First-principles data

[r²SCAN+rVV10] La2Bi3RhTe9 (P31m): formation energy from the elements = -0.69 eV per atom
[r²SCAN+rVV10] AgGaSe2 (P-4m2): cell volume per atom = 24.4 Å3/atom [measured: AgGaSe2 (I-42d): volume 24.26 Å³/atom (diffraction)]
[r²SCAN] Li2PdAl (No. 131), (2 0 1) facet: surface energy = 1.11 J/m^2
[r²SCAN] Fe3Ni5Al (No. 65): cell volume per atom = 11.2 Å3/atom
[r²SCAN+rVV10] CsGa3Th3Te3 (No. 162): cell volume per atom = 33.4 Å3/atom
[r²SCAN] TiIrGe (F-43m): maximum local magnetic moment = 0.50 μB, spontaneous magnetization = 0.20 T, absolute DOS spin polarization at EF = 44 %, E(lowest non-FM order) − E(FM) = 16 meV per magnetic atom
[r²SCAN] hexagonal TiB2: total magnetic moment per atom = 0.00 μB/atom
[r²SCAN+rVV10] Al4CO4 (No. 36): cell volume per atom = 12.3 Å3/atom [measured: volume 12.46 Å³/atom (diffraction)]
[HSE] Na4SnSe4 (No. 114): theoretical Eg (direct) = 2.48 eV, theoretical band-gap energy (incl. SOC) = 2.43 eV [measured: Na4SnSe4 (tetragonal): band gap 2.17 eV (single crystal)]
[r²SCAN] GaTaF6 (R-3): crystallographic density Dx = 5.02 g/cc, formation energy ΔEcp relative to the most competing phases = 36 meV/atom, atomization energy per atom = 5.06 eV per atom
[RPA on RPBE's orbitals, for r²SCAN's lowest face] Pd3Al4Ge (No. 160): γ_RPA = 1.24 J/m^2
[r²SCAN] Cs2Ca4SiAs2 (No. 139): bulk modulus = 26 GPa
[r²SCAN] Sc8ThGe2S8 (No. 10): formation energy from the elements = -1.90 eV per atom
[r²SCAN] MgAl2SbAsSe4 (No. 156): shear modulus G = 14 GPa, elastic modulus = 36 GPa
[r²SCAN+U] Ca10V6O25 (No. 174), (0001) facet: surface energy = 0.75 J/m^2
[r²SCAN] AcTcGe3 (Pm-3n), (210) surface: surface energy = 1.06 J/m^2